DFT results

crystal; space group; case; functional; remark; result; observed
ilmenite-type VCuO3; R-3; -; DFT-PBEsol; -; formation energy -1.78 eV per atom; -
scandium orthoniobate; I4_1/amd; -; DFT-HSE06; -; formation energy -3.12 eV per atom; -
B1 strontium monoxide; -; +0.75% uniaxial deformation along [001]; DFT-PBEsol; -; volume 16.9 Å³ per atom; unstrained SrO (Fm-3m): volume = 17.18 Å³/atom (diffraction)
Ga4PAs2Sb; Amm2; -; PET-OMAD-S (machine-learned potential); -; bulk modulus 61 GPa; -
Zn3HgS2Te2; R3m; -; Stillinger-Weber (force field); without LO-TO splitting; highest zone-center phonon frequency 438 cm⁻¹; -
SnSc2Te4; Cmmm; -; DFT-PBEsol; without LO-TO splitting; highest zone-center phonon frequency 210 cm⁻¹; -
RhMo4; R-3m; -; MACE-MPA-0 (machine-learned potential); -; "shear modulus (Hill average) 74.83 GPa; Young's modulus (Hill average) 205.7 GPa; elastic constant C11 386.4 GPa; elastic constant C12 241.6 GPa; elastic constant C13 198.3 GPa; elastic constant C33 406.1 GPa"; -
Sn2HfGeO8; Cmm2; -; r2SCAN+D3(BJ); -; calculated band gap 2.65 eV; -
Zn2Cu4HfMg; P4/mmm; -; MACE-MPA-0 (machine-learned potential); -; formation energy -0.13 eV per atom; -
GaCuNi2; I-4m2; at the lattice parameters of Ni2CuAl; DFT (LDA); -; "density of states within about 0.2 eV of the Fermi level 0.508 states/eV per atom; mean Fermi velocity 5.013 10⁵ m/s; largest spin moment on one atom 0.000 μB"; -
Ba4PBiO; I4mm; +2.25% shear strain between [100] and [001]; DFT-r2SCAN; without LO-TO splitting; highest zone-center phonon frequency 282 cm⁻¹; -
titanium(III) phosphide; P-6m2; -; DFT-PBEsol; -; calculated band gap 0.00 eV; -